Pd3Al [Pm-3m], on the lattice of Ni3Al by PBEsol -> mean nearest-neighbour (NN) spacing 2.488 Å, ⟨d⟩ from the Pd site to its 12 NNs 2.488 Å
Pt3P2Se2 [I213] by PBE -> formation energy -0.22 eV atom⁻¹
O3-potassium chromium disulfide, antiferromagnetic order between adjacent (0001) planes by r2SCAN -> atomic volume 20.4 Å^3/atom; vs lab value: KCrS2 (R-3m): volume = 19.99 Å³/atom (diffraction)
ordered SnGe$_{2}$Ta$_{0.5}$Nb$_{1.5}$Sb [I4mm] by PBEsol -> atomic volume 18.7 Å^3/atom
PtBrCl [Cc] by rev-vdW-DF2 -> atomic volume 25.2 Å^3/atom
VCoNiSi6 [I4mm] by PBEsol -> density 4.642 g/cc, mean nearest-neighbour (NN) spacing 2.321 Å, unit-cell parameter a 3.602 Å, lattice parameter c 18.59 Å, ⟨d⟩ from the V site to its 8 NNs 2.530 Å
indium niobium sulfide InNbS$_{4}$ [R$\bar{3}$m], P = 20 GPa by LDA -> atomic volume 15.4 Å^3/atom
VOCl (vanadium(III) oxide chloride), atomically thin sheet by LDA -> net magnetization 0.67 μB/atom